ordered AlSe0.5S0.5 [P-6m2, No. 187], at 2 GPa by SevenNet-l3i5+D3(BJ) (machine-learned potential) → volume 21.6 Å3/atom
1T-NbSe2 [P-3m1, No. 164] by r2SCAN+rVV10 → density of states within about 0.2 eV of the Fermi energy 0.594 states/eV per atom, mean carrier speed at the Fermi energy 4.587 10⁵ m/s
NbP [P6_3/mmc, No. 194] by PET-OMAD-S (machine-learned potential) (remark: doubtful: it relaxed to a cell whose proportions differ from the given one's by over 8%) → G_Hill 44.71 GPa, Hill-averaged Young's modulus 123.0 GPa, stiffness matrix element C11 211.4 GPa, stiffness matrix element C12 117.9 GPa, stiffness matrix element C13 159.3 GPa, stiffness matrix element C33 199.8 GPa
FeCoPt2B4 [Pm], +0.8% biaxial strain in the (100) plane by LDA (remark: doubtful: the average over energy may be far from the value at the Fermi level itself, and can even change the other way) → density of states within about 0.2 eV of the Fermi energy 0.243 states/eV per atom
ordered Hf0.25Zr0.5Ti0.25N [Imma, No. 74], Imma order with 46% unlike pairs by PBE → calculated VBM–CBM gap 0.00 eV
Ti3Ta3Ru4Cu2 [P-3m1], +2.4% biaxial strain in the (0001) plane, other dimensions held by PBE → elastic strain energy 24.06 meV/atom, average in-plane normal stress (+ tensile, − compressive) 9.905 GPa
marcasite FeS2, +3% biaxial strain in the (001) plane, other dimensions held by PBE (remark: doubtful) → average high-frequency dielectric constant 22.68, directionally averaged long-wavelength refractive index 4.762; vs measured: unstrained FeS2 (Pa-3): electronic permittivity = 19.8 (298 K), refractive index = 3.07
Ga2BP3 [Imm2, No. 44], -1.5% biaxial strain in the (001) plane by MACE-MPA-0 (machine-learned potential) → elastic strain energy 2.975 meV/atom, average in-plane normal stress (+ tensile, − compressive) -1.825 GPa
AgGa3 [P6_3/mmc, No. 194] by PW91 (remark: doubtful) → density of states within about 0.2 eV of the Fermi energy 0.347 states/eV per atom
Fe2AlB2 [Cmmm], -1% biaxial strain in the (100) plane by SevenNet-l3i5 (machine-learned potential) → elastic strain energy 0.867 meV/atom, average in-plane normal stress (+ tensile, − compressive) -1.449 GPa
TaTiSi2 [Cmmm, No. 65], on the lattice of HfTiSi2 by WC (remark: doubtful) → density of states within about 0.2 eV of the Fermi energy 0.590 states/eV per atom
ordered MoSe0.5Te1.5 [P3m1, No. 156], -0.75% biaxial strain in the (0001) plane by PET-OMAD-S+D3(BJ) (machine-learned potential) → volume 21.5 Å3/atom
TiSi [Cmmm], -1% biaxial strain in the (010) plane by PBEsol → cell parameter a 3.590 Å, unit-cell parameter b 4.174 Å, lattice parameter c 3.756 Å, ρ_calc 4.482 g/cm3, avg. NN distance r_NN 2.598 Å, d_min(Si–first shell) 2.598 Å; vs measured: unstrained TiSi (FeB type, Pnma): density = 4.34 g/cm³
YFe6Ga2Ge4 [Cmcm, No. 63] by PBE → maximum local spin moment 1.730 μB
Na2IrO3 [C2/m, No. 12] by LDA → density of states within about 0.4 eV of the Fermi energy 0.603 states/eV per atom, spin polarisation near the Fermi level -2.14 %, maximum local spin moment 0.043 μB; vs measured: ordered moment = 0.22 μB (for Ir, zigzag order, neutron diffraction)
TaMoN2 [Pmm2, No. 25], on the lattice of TaNbN2 by PBEsol → density of states within about 0.2 eV of the Fermi energy 0.412 states/eV per atom, mean carrier speed at the Fermi energy 4.167 10⁵ m/s
W4SSe7 [P3m1] by r2SCAN+D3(BJ) → formation energy -0.65 eV per atom
Ru2CSi [P21] by PBE → density of states within about 0.2 eV of the Fermi energy 0.330 states/eV per atom
ScHfMn4 [F-43m] by PBE → magnetic moment per atom 0.38 μ_B/atom
Sn [Pm-3m, No. 221] by CHGNet 0.3.0 (machine-learned potential) → volume 31.1 Å3/atom; vs measured: Sn (I41/amd): volume = 27.05 Å³/atom (diffraction)
SnSe2, two-dimensional structure by PW91 → direction-averaged hole mass m_h (harmonic mean) 0.392 mₑ
PdAs2O6 [P-31m, No. 162] by PBE → density of states within about 0.2 eV of the Fermi energy 0.434 states/eV per atom
willemite-II Si3N4 [I-43d] by MACE-MPA-0 (machine-learned potential) → volume 9.8 Å3/atom; vs measured: Si3N4 (P63/m): volume = 10.39 Å³/atom (200 K, diffraction)
LaScAl2O6 [Imm2, No. 44] by mBJ (remark: doubtful) → direction-averaged hole mass m_h (harmonic mean) 1.323 mₑ
NbSiC2 [P3m1, No. 156], +2% uniaxial strain along [11-20], other dimensions held by PBEsol → density of states within about 0.4 eV of the Fermi energy 0.243 states/eV per atom, elastic strain energy 4.689 meV/atom, stress along the uniaxial loading direction (positive for tension) 6.584 GPa
Zr2NbN3 [I4/mmm, No. 139] by vdW-DF2 → density of states within about 0.2 eV of the Fermi energy 0.412 states/eV per atom
KNbO3 [Amm2] by PBEsol → volume 12.8 Å3/atom; vs measured: volume = 12.94 Å³/atom (diffraction)
ordered Hf0.5Ti0.5NbCN [P3m1, No. 156], +2% uniaxial strain along [11-20] by r2SCAN → density of states within about 0.2 eV of the Fermi energy 0.196 states/eV per atom, elastic strain energy 6.166 meV/atom, stress along the uniaxial loading direction (positive for tension) 9.146 GPa
cubic BaTiO3 by PBEsol (remark: doubtful: it includes the strain energy of another functional's geometry) → E − E(P4mm) 1.14 meV/atom
Hf2ZrSe6 [P-31m, No. 162], at 6 GPa by PBE+D3(BJ) → relative volume change -11.31 %
CsPbBrCl2 [P4/mmm] by r2SCAN → direction-averaged hole mass m_h (harmonic mean) 0.200 mₑ
PbZrO3 [P4mm, No. 99], -0.75% biaxial strain in the (001) plane by HSE06@PBE → calculated direct band gap 3.761 eV